Simulation summary

Sn₃Ag₁₂Sb in Pmm2, No. 25, [100] axis strained uniaxially by +1.5%; PET-OMat-S (machine-learned potential); mean atomic volume: 19.6 Å³ per atom
LiFeAlF6 in P321; PBE+U; mean atomic volume: 11.1 Å³ per atom
iron sesquioxide (Fe₂O₃) in R3̄c, No. 167, +2% (0001) biaxial strain; rigid-ion Morse (force field); mean atomic volume: 9.7 Å³ per atom; vs measured: unstrained Fe2O3 (C2/c): volume 10.07 Å³/atom (293 K, diffraction)
ZnRhY₂ in P4/mmm, No. 123, +3% (001) biaxial strain; MACE-MPA-0 (machine-learned potential); mean atomic volume: 22.3 Å³ per atom
ScLaSi₂O₇ in C2, No. 5, -2% (001) biaxial strain; PET-MAD-S 1.6 (machine-learned potential); mean atomic volume: 12.5 Å³ per atom
AuFeNdSi₃ in P6̄m2, No. 187; PET-OMat-S (machine-learned potential); mean atomic volume: 16.7 Å³ per atom
InKSe₂ in I4̄2d, No. 122, +2% (001) biaxial strain; PET-OMat-S (machine-learned potential); mean atomic volume: 34.7 Å³ per atom; vs measured: unstrained InKSe2 (C2/c): volume 31.17 Å³/atom (diffraction)
stannic sulfide (SnS₂) in Pa3̄, No. 205; PET-OMat-S (machine-learned potential); mean atomic volume: 21.8 Å³ per atom
ordered Hg₀.₅Zn₀.₅S₀.₅Se₀.₅ in R3m, No. 160, [0001] axis strained uniaxially by -1.2%; DFT (PBE); mean atomic volume: 25.0 Å³ per atom
Au2SrSnO4 in P-3m1; DFT-LDA; mean atomic volume: 16.4 Å³ per atom
ordered Sc₀.₂Ga₀.₄Al₀.₄N in R3m, No. 160; DFT (PBEsol); mean atomic volume: 11.6 Å³ per atom
ordered Mg₀.₈Zn₀.₂O in R3̄m, No. 166, [0001] axis strained uniaxially by -0.5%; SevenNet-0 (machine-learned potential); mean atomic volume: 9.7 Å³ per atom